Task: estimate the PBE0@PBE result for antifluorite K$_2$Te (ε$_{biax}$ = +0.5% in the (110) plane).
Answer: theoretical bandgap 3.51 eV

Task: estimate the WC result for SmSbTe (P4/nmm) (+0.75% shear strain between [110] and [001]).
Answer: magnetic moment per atom 1.78 μB/atom

Q: What does GGA-PBEsol give for ErGa$_2$ (P6/mmm)?
A: The DOS within ~0.2 eV of E$_F$ is 1.825 states/eV per atom, the mean Fermi speed is 1.629 10⁵ m/s, the spin polarization P close to the Fermi level is -73.94 % and the largest on-site spin moment is 2.487 μB.

Task: estimate the PBE+D3 result for Hg$_3$Cd$_4$SeTe$_6$ (Cm).
Answer: E$_f$ -0.29 eV/atom

Q: What does HSE give for GeO (Cmc2$_1$) (pressurized to 2 GPa)?
A: The theoretical E$_g$^dir is 2.978 eV.

Task: estimate the GLLB-SC result for ZnAl$_2$O$_4$ spinel (Fd$\bar{3}$m) (ε$_{biax}$ = +1.5% in the (001) plane).
Answer: CBM effective mass 0.39 mₑ

Q: What does GGA-PBE give for BVSi$_2$ (R3m)?
A: The unit cell dimension a is 3.011 angstrom, the length of lattice vector c is 19.09 angstrom, the theoretical density is 3.919 g cm⁻³, the nearest-neighbor distance averaged over all atoms is 2.227 angstrom, the minimum distance from B to its nearest neighbors is 2.097 angstrom and the maximum first-shell bond length around boron is 2.151 angstrom.

Task: estimate the GGA-PBE result for SnSi3O8 (Pmm2) (-1% uniaxial strain along [001]).
Answer: average volume per atom 9.1 A^3/atom

Q: What does GGA-PBE give for CrTiHfN3 (P3m1)?
A: The average volume per atom is 10.0 A^3/atom.

Task: estimate the GGA-PBEsol result for SnSi$_4$C$_3$Ge$_2$ (R3m) (pressurized to 1.5 GPa).
Answer: DOS within ~0.2 eV of E$_F$ 0.167 states/eV per atom

Task: estimate the PBE+D3 result for In$_2$GaN$_2$As (P3m1) (uniaxially strained by -1% along [0001]).
Answer: strain energy 0.832 meV/atom and σ (uniaxial, tension positive) -1.451 GPa

Q: What does LDA give for AlB$_7$N$_8$ (Imm2) (remark: doubtful)?
A: The CBM effective mass is 0.70 mₑ.

Task: estimate the optB88-vdW result for CdSn2GeO4 (Cm).
Answer: average volume per atom 16.9 A^3/atom

Q: What does GFN1-xTB (tight binding) give for In$_3$PAs$_2$ (Pmm2) (ε$_{biax}$ = +2% in the (001) plane)?
A: The strain energy is 3.503 meV/atom and the avg. in-plane stress (+ = tension) is 1.027 GPa.

Q: What does GGA-PBE give for NiSi$_2$ (Fm$\bar{3}$m) (+2% [111] uniaxial strain, lateral dimensions fixed)?
A: The lowest q = 0 optical phonon frequency ν$_{opt}$ (minus sign if imaginary) is 274.8 cm-1.

Q: What does PET-OMat-S (machine-learned potential) give for FeCo$_3$Pt$_2$ (P3m1) (remark: without LO-TO splitting)?
A: The maximum zone-center phonon frequency (no LO-TO splitting) is 277 cm-1.

Task: estimate the LDA result for NbSi$_3$C$_2$Ge$_2$ (P3m1).
Answer: DOS within ~0.4 eV of E$_F$ 0.381 states/eV per atom

Q: What does PET-OMat-S (machine-learned potential) give for VHI (P6$_3$/mmc)?
A: The bulk elastic modulus is 39 GPa.

Q: What does GGA-PBEsol give for Ba$_2$ZrSnO$_6$ (P4/mmm) (ε$_{biax}$ = -0.5% in the (001) plane)?
A: The lowest q = 0 optical phonon frequency ν$_{opt}$ (minus sign if imaginary) is 89.15 cm-1.

Task: estimate the LDA result for ordered Ge$_{0.25}$Si$_{0.75}$ (Cm) (uniaxially strained by -0.75% along [100]).
Answer: theoretical bandgap 0.42 eV

Task: estimate the GGA-PBEsol result for CrN (I4/mmm) (ε$_{biax}$ = -2.4% in the (100) plane) (remark: doubtful).
Answer: DOS within ~0.4 eV of E$_F$ 0.653 states/eV per atom

Task: estimate the PET-OMat-S (machine-learned potential) result for LaZn2 (P6/mmm).
Answer: average volume per atom 23.2 A^3/atom
Measurements on LaZn2 (Imma) find a volume of 23.00 Å³/atom (diffraction).

Task: estimate the PET-OMat-S (machine-learned potential) result for Ge$_2$Ga$_2$Se$_5$ (P$\bar{3}$m1) (remark: doubtful: it includes the strain energy of another functional's geometry).
Answer: E$_f$ -0.33 eV/atom

Q: What does GGA-PBEsol give for a free-standing 2D crystal of MoS$_2$ (same cell size and shape as TaS$_2$)?
A: The CBM depth below vacuum is 4.96 eV.